{"compound": "MgLa3O", "space_group": "Pmmm", "method": "PBEsol", "remark": "without LO-TO splitting", "top zone-centre optical mode [cm^-1]": 321}
{"compound": "NiSi2", "space_group": "Fm-3m", "system": "+1.5% biaxial strain in the (001) plane", "method": "r2SCAN", "remark": "without LO-TO splitting", "top zone-centre optical mode [cm^-1]": 356}
{"compound": "BaScAuTe3", "space_group": "Cmcm, orthorhombic", "method": "PET-OMat-S+D3(BJ) (machine-learned potential)", "remark": "without LO-TO splitting", "top zone-centre optical mode [cm^-1]": 209}
{"compound": "NaLaZr2O6", "space_group": "R3, rhombohedral", "method": "SevenNet-0+D3(BJ) (machine-learned potential)", "remark": "without LO-TO splitting", "top zone-centre optical mode [cm^-1]": 764}
{"compound": "In4AlAs4Sb", "space_group": "Imm2, orthorhombic", "method": "SevenNet-l3i5 (machine-learned potential)", "remark": "without LO-TO splitting", "top zone-centre optical mode [cm^-1]": 310}
{"compound": "UPtGa", "space_group": "P-62m", "method": "PBEsol", "remark": "without LO-TO splitting", "top zone-centre optical mode [cm^-1]": 212}
{"compound": "C4H6N4O4", "space_group": "R-3, rhombohedral", "system": "at a pressure of 4 GPa", "method": "r2SCAN+D3(BJ)", "remark": "without LO-TO splitting", "top zone-centre optical mode [cm^-1]": 3532}
{"compound": "C24H15F6O8PTe8", "space_group": "P-1, triclinic", "method": "rVV10", "remark": "without LO-TO splitting", "top zone-centre optical mode [cm^-1]": 3476}
{"compound": "Ta3Fe2Au", "space_group": "P4/mmm", "method": "PBEsol", "remark": "without LO-TO splitting", "top zone-centre optical mode [cm^-1]": 258}
{"compound": "Ti7Ni", "space_group": "Im-3m, cubic", "method": "PBEsol", "remark": "without LO-TO splitting", "top zone-centre optical mode [cm^-1]": 226}
{"compound": "RuNi3Al4", "space_group": "P4/mmm, tetragonal", "method": "PBEsol", "remark": "without LO-TO splitting", "top zone-centre optical mode [cm^-1]": 391}
{"compound": "V2Se3", "space_group": "R-3, rhombohedral", "method": "PET-OMat-S (machine-learned potential)", "remark": "without LO-TO splitting", "top zone-centre optical mode [cm^-1]": 277}
{"compound": "MoRuCo", "space_group": "P21/m, monoclinic", "method": "MACE-MPA-0 (machine-learned potential)", "remark": "without LO-TO splitting", "top zone-centre optical mode [cm^-1]": 191}
{"compound": "K2NaBi", "space_group": "P63/mmc, hexagonal", "method": "PET-MAD-S 1.6 (machine-learned potential)", "remark": "without LO-TO splitting", "top zone-centre optical mode [cm^-1]": 147}
{"compound": "HAlSeO5", "space_group": "C2/c, monoclinic", "method": "MACE-MPA-0 (machine-learned potential)", "remark": "without LO-TO splitting", "top zone-centre optical mode [cm^-1]": 3593}
{"compound": "Ni4Ge", "space_group": "P-1, triclinic", "method": "PBEsol", "remark": "without LO-TO splitting", "top zone-centre optical mode [cm^-1]": 299}
{"compound": "BaSb7O9", "space_group": "P4/mmm", "method": "PET-OMAD-S (machine-learned potential)", "remark": "without LO-TO splitting", "top zone-centre optical mode [cm^-1]": 654}
{"compound": "Ba2Lu2O5", "space_group": "P4/mmm, tetragonal", "method": "MACE-MPA-0 (machine-learned potential)", "remark": "without LO-TO splitting", "top zone-centre optical mode [cm^-1]": 691}
{"compound": "Cs2AuP", "space_group": "Cmcm, orthorhombic", "method": "PBEsol", "remark": "without LO-TO splitting", "top zone-centre optical mode [cm^-1]": 300}
{"compound": "CaLa2O4", "space_group": "Fd-3m, cubic", "method": "PBEsol", "remark": "without LO-TO splitting", "top zone-centre optical mode [cm^-1]": 480}
{"compound": "ZrNbMnFe", "space_group": "F-43m", "method": "PBEsol", "remark": "without LO-TO splitting", "top zone-centre optical mode [cm^-1]": 243}
{"compound": "Ta2Ir5RuGe4", "space_group": "I4/mmm, tetragonal", "method": "MACE-MPA-0 (machine-learned potential)", "remark": "without LO-TO splitting", "top zone-centre optical mode [cm^-1]": 202}
{"compound": "phenanthrene (C14H10)", "method": "rVV10", "remark": "without LO-TO splitting", "top zone-centre optical mode [cm^-1]": 3130, "experimental value": "highest zone-centre phonon 3088 cm⁻¹ (295 K, Raman scattering)"}
{"compound": "TiMoPt4Ag2", "space_group": "P-4m2, tetragonal", "method": "EAM (force field)", "remark": "without LO-TO splitting", "top zone-centre optical mode [cm^-1]": 246}
{"compound": "CaLaSeS", "space_group": "P4mm", "method": "SevenNet-0 (machine-learned potential)", "remark": "without LO-TO splitting", "top zone-centre optical mode [cm^-1]": 251}
{"compound": "naphthalene (C10H8)", "system": "at a pressure of 1.5 GPa", "method": "MACE-MPA-0+D3(BJ) (machine-learned potential)", "remark": "doubtful: it relaxed to a cell whose proportions differ from the given one's by over 8%; without LO-TO splitting", "top zone-centre optical mode [cm^-1]": 3177}
{"compound": "SrPd2Si2", "space_group": "P4/nmm, tetragonal", "method": "HSE06", "remark": "without LO-TO splitting", "top zone-centre optical mode [cm^-1]": 286}
{"compound": "LaPb2", "space_group": "Cmmm", "method": "SevenNet-l3i5 (machine-learned potential)", "remark": "doubtful: it relaxed to a cell whose proportions differ from the given one's by over 8%; without LO-TO splitting", "top zone-centre optical mode [cm^-1]": 111}
{"compound": "4H-GeC", "space_group": "P63mc", "system": "-1.5% uniaxial strain along [0001]", "method": "r2SCAN", "remark": "without LO-TO splitting", "top zone-centre optical mode [cm^-1]": 807}
{"compound": "C2N2Se", "space_group": "Cmce, orthorhombic", "system": "at a pressure of 8 GPa", "method": "LDA", "remark": "without LO-TO splitting", "top zone-centre optical mode [cm^-1]": 2259}
{"compound": "C2N2O6S2", "space_group": "C2/c, monoclinic", "method": "MACE-MPA-0+D3(BJ) (machine-learned potential)", "remark": "doubtful: it relaxed to a cell whose proportions differ from the given one's by over 8%; without LO-TO splitting", "top zone-centre optical mode [cm^-1]": 1545}
{"compound": "V3Ge", "space_group": "Pm-3n, cubic", "system": "using the V3Sn cell parameters", "method": "LDA", "remark": "without LO-TO splitting", "top zone-centre optical mode [cm^-1]": 214}